Cd$_{2}$Zn$_{4}$S$_{3}$Se$_{3}$ [No. 6] by hybrid DFT (HSE06) → calculated maximum gap around the Fermi energy 2.191 eV, calculated highest occupied to lowest unoccupied eigenvalue gap 2.191 eV
In$_{4}$AlN$_{5}$ [No. 119], N-site C (site 3 of 3), 1 in 25 by LC-ωPBE → calculated maximum gap around the Fermi energy 5.946 eV, calculated highest occupied to lowest unoccupied eigenvalue gap 5.946 eV, total magnetic moment per cell 1 Bohr magnetons, largest single-site spin moment (m$_{max}$) 0.460 Bohr magnetons
Cu$_{2}$CdSnTe$_{4}$ [No. 121], Te-site Se, 1 in 16 by hybrid DFT (HSE06) (remark: doubtful) → calculated maximum gap around the Fermi energy 0.650 eV
MgCu$_{2}$SiS$_{4}$ [No. 31], Cu-site Sc, 1 in 8 by hybrid DFT (HSE06) → calculated maximum gap around the Fermi energy 1.948 eV, calculated highest occupied to lowest unoccupied eigenvalue gap 0.268 eV, total magnetic moment per cell 2 Bohr magnetons, largest single-site spin moment (m$_{max}$) 0.686 Bohr magnetons [measured: undoped MgCu2SiS4 (Pmn21): band gap 3.2 eV (powder, UV/Vis/NIR diffuse reflectance)]
In2Ga3P2Sb3 [Cm] by TPSSh → calculated maximum gap around the Fermi energy 0.615 eV, calculated highest occupied to lowest unoccupied eigenvalue gap 0.615 eV
Cs$_{2}$ScTlI$_{6}$ [No. 148], I-site Se, 1 in 18 by revPBE0 (remark: doubtful) → calculated maximum gap around the Fermi energy 1.975 eV
Y$_{3}$Sc$_{3}$In$_{2}$N$_{8}$ [No. 10] by HSEsol → calculated maximum gap around the Fermi energy 1.748 eV, calculated highest occupied to lowest unoccupied eigenvalue gap 1.748 eV
LiNbO3-type zinc metastannate [No. 161], Sn-site Cd, 1 in 8 by mBEEF → calculated maximum gap around the Fermi energy 1.725 eV, calculated highest occupied to lowest unoccupied eigenvalue gap 0.063 eV [measured: undoped ZnSnO3 (R3c): band gap 3.4 eV]
La$_{3}$NTe$_{3}$ [No. 12], N-site C, 1 in 4 by hybrid DFT (HSE06) → calculated maximum gap around the Fermi energy 0.827 eV, calculated highest occupied to lowest unoccupied eigenvalue gap 0.642 eV, total magnetic moment per cell 1 Bohr magnetons, largest single-site spin moment (m$_{max}$) 0.294 Bohr magnetons
Al7As5Sb2 [I-4m2] by r2SCAN+D4 → calculated maximum gap around the Fermi energy 1.351 eV, calculated highest occupied to lowest unoccupied eigenvalue gap 1.351 eV
Mg2ZnO3 [Cmmm], neutral Mg vacancy (site 3 of 3), 48-atom cell by SOGGA (remark: doubtful) → calculated maximum gap around the Fermi energy 2.359 eV
Na$_{2}$CS$_{3}$ (sodium thiocarbonate) [No. 15], neutral S-on-C antisite, 36-atom cell by hybrid DFT (HSE06) → calculated maximum gap around the Fermi energy 2.389 eV, calculated highest occupied to lowest unoccupied eigenvalue gap 2.389 eV
BaMnCO$_{3}$F$_{2}$ [No. 176], O-site N, 1 in 18 by hybrid DFT (HSE06) → calculated maximum gap around the Fermi energy 2.450 eV, calculated highest occupied to lowest unoccupied eigenvalue gap 2.450 eV, total magnetic moment per cell 29 Bohr magnetons, largest single-site spin moment (m$_{max}$) 4.366 Bohr magnetons
Cs$_{4}$Cu$_{2}$SbBi [No. 38], Cu-site Hg, 1 in 8 by DFT-PBEsol → calculated maximum gap around the Fermi energy 0.671 eV, calculated highest occupied to lowest unoccupied eigenvalue gap 0.000 eV
beta-indium monoselenide, In-site W, 1 in 16 by r2SCAN+D3(BJ) (remark: doubtful: the moment doesn't fit the electron count, so bands are partly filled on this k-mesh) → calculated maximum gap around the Fermi energy 0.314 eV, calculated highest occupied to lowest unoccupied eigenvalue gap 0.000 eV [measured: undoped InSe (P63/mmc): band gap 1.34 eV (single crystal, 17 K, optical absorption edge)]
wurtzite MgSe [P63mc], Ge substituting for Se, 1 in 24 by hybrid DFT (HSE06) → calculated maximum gap around the Fermi energy 0.895 eV, calculated highest occupied to lowest unoccupied eigenvalue gap 0.722 eV, total magnetic moment per cell 2 Bohr magnetons, largest single-site spin moment (m$_{max}$) 0.590 Bohr magnetons [measured: undoped MgSe (zincblende, F-43m): band gap 4.0 eV]
LiAg$_{2}$BiCl$_{6}$ [No. 146], neutral Bi-on-Ag antisite (site 2 of 2), 30-atom cell by rVV10 → calculated maximum gap around the Fermi energy 2.031 eV, calculated highest occupied to lowest unoccupied eigenvalue gap 2.031 eV
CaSO$_{4}$ (calcium sulphate) [No. 181], neutral S vacancy defect, 54-atom cell by DFT-PBEsol (remark: doubtful) → calculated maximum gap around the Fermi energy 2.835 eV
Ga5AlP4As2 [Pm], Si substituting for P (site 1 of 4), 1 in 8 by hybrid DFT (HSE06) → calculated maximum gap around the Fermi energy 1.559 eV, calculated highest occupied to lowest unoccupied eigenvalue gap 0.000 eV
Cd6HgS3Te4 [R3m], neutral Te vacancy (site 2 of 4), 42-atom cell by hybrid DFT (HSE06) → calculated maximum gap around the Fermi energy 0.710 eV, calculated highest occupied to lowest unoccupied eigenvalue gap 0.710 eV
stannite Cu2CdSnS4 [I-42m], Ti substituting for Sn, 1 in 4 by hybrid DFT (HSE06) → calculated maximum gap around the Fermi energy 1.616 eV, calculated highest occupied to lowest unoccupied eigenvalue gap 1.616 eV [measured: undoped Cu2CdSnS4 (tetragonal, I-42m): band gap 1.4 eV]
K$_{2}$PbSSe [No. 2] by DFT-PBEsol (remark: doubtful: it relaxed to a cell whose proportions differ from the given one's by over 8%) → calculated maximum gap around the Fermi energy 1.197 eV, calculated highest occupied to lowest unoccupied eigenvalue gap 1.197 eV
OsGa2 [Fddd] by hybrid DFT (HSE06) → calculated maximum gap around the Fermi energy 1.275 eV, calculated highest occupied to lowest unoccupied eigenvalue gap 1.275 eV
MoIn$_{2}$SbO$_{8}$ [No. 65], neutral O vacancy defect (next to 2 In and 1 Sb), 24-atom cell by hybrid DFT (HSE06) (remark: not the ground state; doubtful) → calculated maximum gap around the Fermi energy 1.066 eV